DFT results

## bromellite (BeO)
HSEsol results
remark: without LO-TO splitting
maximum zone-center phonon frequency (no LO-TO splitting): 907 cm^-1
lab value: highest zone-centre phonon 1097 cm⁻¹ (bromellite, Raman)

## orthorhombic Ta3N5
PBEsol, harmonic, on the crystal relaxed again in that results
remark: without LO-TO splitting
maximum zone-center phonon frequency (no LO-TO splitting): 884 cm^-1
lab value: Ta3N5 (orthorhombic Ta3N5, Cmcm): highest zone-centre phonon 910 cm⁻¹ (film, 300 K, Raman spectroscopy)

## K2NiF4-type Sr2TiO4
revTPSS results
remark: without LO-TO splitting
maximum zone-center phonon frequency (no LO-TO splitting): 554 cm^-1
lab value: highest zone-centre phonon 578 cm⁻¹ (powder, Raman)

## zero-dimensional perovskite Cs4PbBr6
vdW-DF3-opt2 results
remark: without LO-TO splitting
maximum zone-center phonon frequency (no LO-TO splitting): 122 cm^-1
lab value: Cs4PbBr6 (R-3c): highest zone-centre phonon 126 cm⁻¹ (film, Raman spectroscopy)